NOClF4 (I4cm), pressurized to 1.5 GPa / rVV10 / volume per atom 13.5 Å³/atom
Cs2ThCl4IBr (Cm) / DFT-PBEsol (remark: without LO-TO splitting) / highest optical phonon frequency at Γ 283 cm^-1
V2B3 (vanadium boride) (Cmcm), (001) in-plane biaxial strain of -1% / DFT-r2SCAN / lattice parameter a 2.992 Å / b-axis lattice constant 18.16 Å / c lattice constant 2.980 Å / mass density 5.511 g/cm^3 / average nearest-neighbor distance ⟨dNN⟩ 1.926 Å / minimum first-shell coordination distance d_min of B 1.711 Å; vs observed: V2B3 (Cmcm): a = 3.06, b = 18.429, c = 2.984 Å (diffraction, on the paper's own axes)
kesterite-type Cu2ZnSnS4, (001) in-plane biaxial strain of -2.4% / PET-OMat-S (machine-learned potential) / volume per atom 20.0 Å³/atom; vs observed: unstrained Cu2ZnSnS4 (I-4): volume = 20.02 Å³/atom (293 K, diffraction)
Co3Si (cobalt silicide) (P63/mmc), uniaxial [0001] strain of +2.4% / DFT-PBEsol / volume per atom 10.2 Å³/atom
Mg2Ge4S3Se3 (Cm) / DFT-r2SCAN / calculated bandgap 0.93 eV
GeSb (Fm-3m) / LAK / DOS near EF (about ±0.2 eV) 0.475 states/eV per atom
Cu2Ga2STe3 (C2), shear strain of +1.8% between the [100] and [010] directions / DFT-r2SCAN (remark: without LO-TO splitting) / highest optical phonon frequency at Γ 304 cm^-1
Y2RuPdZn (Imm2) / HSEsol / volume per atom 19.7 Å³/atom
CdY2Ag intermetallic (P4/mmm), (001) in-plane biaxial strain of +2.4% / DFT-HSE06 / calculated bandgap 0.00 eV
ordered PbSe0.8Te0.2 (R3m) / r2SCAN+rVV10 / heat of formation -0.40 eV per atom
InAl6P6As (R3m) / PET-MAD-S 1.6 (machine-learned potential) / softest optical mode frequency at q = 0 (negative if unstable) 42.23 cm^-1
MnGa2Al6 intermetallic (P-62m) / AM05 / heat of formation -0.09 eV per atom
Ti3Mo3IrCu intermetallic (R3) / DFT (LDA) (remark: doubtful: it includes the strain energy of another functional's geometry) / heat of formation -0.26 eV per atom
IrW3O8 (iridium tungsten oxide) (Immm) / optB86b-vdW (remark: doubtful: it includes the strain energy of another functional's geometry) / heat of formation -1.77 eV per atom
1T-NbTe2 (P-3m1), -0.5% uniaxial strain along [1-100] / r2SCAN+D3(BJ) / calculated bandgap 0.00 eV; vs observed: unstrained NbTe2 (C2/m): band gap = 0 eV (a metal, no gap)
Hf2ZrGa3Al6 intermetallic (Fmmm), pressurized to 2 GPa / WC / DOS near EF (about ±0.4 eV) 0.312 states/eV per atom
KGaSiS4 (I-4) / vdW-DF2 (remark: without LO-TO splitting) / highest optical phonon frequency at Γ 457 cm^-1
CaMgSF2 (P4mm) / DFT-PBEsol / heat of formation -2.93 eV per atom
PdNiO2 (R-3m), +0.5% biaxial strain in the (0001) plane / DFT-r2SCAN / calculated bandgap 0.00 eV
Cd6Zn2Se5Te3 (P3m1) / DFT-r2SCAN (remark: without LO-TO splitting) / highest optical phonon frequency at Γ 224 cm^-1
Nb5RuCN5 (P3m1) / DFT-r2SCAN / DOS near EF (about ±0.4 eV) 0.526 states/eV per atom
HfTi2S3 (hafnium titanium sulfide) (P-62c) / DFT-r2SCAN / DOS near EF (about ±0.4 eV) 0.211 states/eV per atom / highest zone-center phonon frequency of the computed cell 384.5 cm^-1 / E_mix (ref. TiS and HfS, both P-6m2) 12.91 meV atom⁻¹
ordered CaS0.5Se0.5 (R-3m), uniaxial [0001] strain of -1.5% / DFT-PBEsol / volume per atom 23.6 Å³/atom
MoZn2Al (P4/mmm) / DFT-HSE06 / elastic modulus C13 112.6 GPa / elastic modulus C33 205.9 GPa / elastic modulus C44 107.0 GPa / Poisson's ratio (Voigt–Reuss–Hill average) 0.270 / aggregate compressional wave velocity VP 5.845 km/s / speed of sound (shear waves, polycrystal) 3.282 km/s
ordered Mg0.5Zn0.5O (Pmc21) / DFT-HSE06 / calculated lowest direct band-gap energy E_dir 3.845 eV; vs observed: Mg0.5Zn0.5O (alloy, P63mc): band gap = 4.5 eV (film)
KLaS2 (potassium lanthanum sulfide) (R-3m), uniaxial [1-100] strain of +3% / PBEsol+SOC / calculated lowest direct band-gap energy E_dir 2.745 eV
YGaSi2 (yttrium gallium silicide) (P4/mmm) / MACE-MPA-0 (machine-learned potential) / GH 31.75 GPa / aggregate Young's modulus Y (VRH) 84.81 GPa / elastic modulus C11 109.0 GPa / elastic modulus C12 63.80 GPa / elastic modulus C13 72.92 GPa / elastic modulus C33 148.7 GPa
CoIr3Sb4Te4 (R3) / DFT-HSE06 / heat of formation -0.50 eV per atom
Cu4Zr2Se3S3 (Cm) / DFT-PBEsol / heat of formation -0.83 eV per atom
BaAg2HfSe2S2 (C2) / DFT-PBEsol / mass density 6.146 g/cm^3 / average nearest-neighbor distance ⟨dNN⟩ 2.551 Å / lattice parameter a 9.802 Å / b-axis lattice constant 8.366 Å / c lattice constant 6.581 Å / interaxial angle β in the conventional cell 131.0 °
CdZn2O3 (cadmium zinc oxide) (P3m1) / TM / volume per atom 13.3 Å³/atom